TiMoReS6 (No. 8), at p = 1.5 GPa | LDA | density of states within about 0.2 eV of the Fermi energy: 0.200 states/eV per atom
AlCu (No. 191), -2.4% axial strain in the [1-100] direction | HSE06 | mean atomic volume: 15 A^3/atom [measured: unstrained AlCu (C2/m): volume 14.03 Å³/atom (diffraction)]
BiAsSe3 (R3m) | BLYP+D3(BJ) | heat of formation: -0.3 eV atom⁻¹
Bi4As2TeSe3 (No. 8) | MACE-MPA-0 (machine-learned potential) (remark: without LO-TO splitting) | highest-frequency Γ mode without LO–TO splitting: 192 cm⁻¹
MgSc2SiO6 (R-3) | r2SCAN (remark: doubtful) | directional harmonic mean hole mass ⟨1/m_h*⟩⁻¹: 2.357 m0
MgBiSbF12 (No. 1), -1.5% equibiaxial strain in (001) | r2SCAN+D3(BJ) | mean atomic volume: 13 A^3/atom
Mg2Zn3Se4Te (No. 160) | r2SCAN+D3(BJ) | m_e*: 0.15 m0
BaMgPd2Zn (No. 119) | PET-MAD-S 1.6 (machine-learned potential) | heat of formation: -0.6 eV atom⁻¹
BaMgAsBr (No. 129) | PET-OMAD-S (machine-learned potential) (remark: without LO-TO splitting) | highest-frequency Γ mode without LO–TO splitting: 267 cm⁻¹
Te2P2Se (No. 166) | MACE-MPA-0+D3(BJ) (machine-learned potential) | bulk modulus: 38 GPa
Sr2NiCuSb2 (P-6m2), -1.2% biaxial strain in the (0001) plane | PBEsol (remark: without LO-TO splitting) | highest-frequency Γ mode without LO–TO splitting: 232 cm⁻¹
GdY5Ag4Al2 (No. 139) | PBEsol | density of states within about 0.4 eV of the Fermi energy: 1.026 states/eV per atom | spin polarization ratio near the Fermi energy: -21.25 % | Voigt–Reuss–Hill shear modulus: 32.05 GPa | Hill Young's modulus E_H: 83.66 GPa | max. Γ phonon freq. (computed cell): 262.3 cm⁻¹ | maximum spin magnetic moment on a single atom: 7.051 μ_B
RaMgPH (P3m1) | r2SCAN | a-axis length: 4.467 Å | c-axis length: 5.302 Å | ρ_calc: 5.115 g/cc | mean nearest-neighbour (NN) spacing: 2.267 Å | shortest Mg nearest-neighbour distance: 1.904 Å | longest Mg–neighbour distance in the first coordination sphere: 1.904 Å
GaAlNSb (Pmn21) | HSE06 | calculated E_gap: 0.0 eV
YAgS2 (No. 12) | PET-OMAD-S (machine-learned potential) | Voigt–Reuss–Hill shear modulus: 19.44 GPa | Hill Young's modulus E_H: 52.05 GPa | polycrystalline Poisson's ratio ν (Hill average): 0.339 | longitudinal acoustic velocity (polycrystalline average): 4.058 km/s | shear sound speed (polycrystalline): 2.004 km/s | elastic Debye temperature θ_D: 237.7 K
YAlF6 (Fm-3m) | r2SCAN+D3(BJ) | lowest zone-center optical phonon frequency (negative if imaginary): -35.90 cm⁻¹ | mean electronic dielectric constant ε_∞: 1.889 | directionally averaged long-wavelength refractive index: 1.374 | linear birefringence (e-ray index minus o-ray index): 0.000
TiMo (No. 139), constrained to the TiNb lattice | LDA | calculated E_gap: 0.0 eV
ScTi3Sb2P2 (No. 156) | LDA (remark: doubtful: it includes the strain energy of another functional's geometry) | heat of formation: -1.1 eV atom⁻¹
TiSnTe4 (No. 156), constrained to the ZrSnTe4 lattice | r2SCAN+rVV10 | calculated E_gap: 0.0 eV
YLa2Ga3 (No. 123) | PBEsol | lowest zone-center optical phonon frequency (negative if imaginary): 68.71 cm⁻¹
BaAg2SiSe2S2 (Fmm2) | HSE06 | ρ_calc: 5.031 g/cc | mean nearest-neighbour (NN) spacing: 2.449 Å | a-axis length: 9.696 Å | cell length b: 9.941 Å | c-axis length: 8.262 Å | nearest-neighbor distance averaged over Se atoms: 2.279 Å
NbVO5 (No. 129), at p = 3 GPa | HSE06 | mean atomic volume: 13 A^3/atom
YSc3In2N6 (No. 10) | PBEsol | bulk modulus: 190 GPa
AlCoIrNi (No. 47) | HISS (remark: doubtful: it relaxed to a cell whose proportions differ from the given one's by over 8%) | total magnetic moment per atom: 0.7 μ_B/atom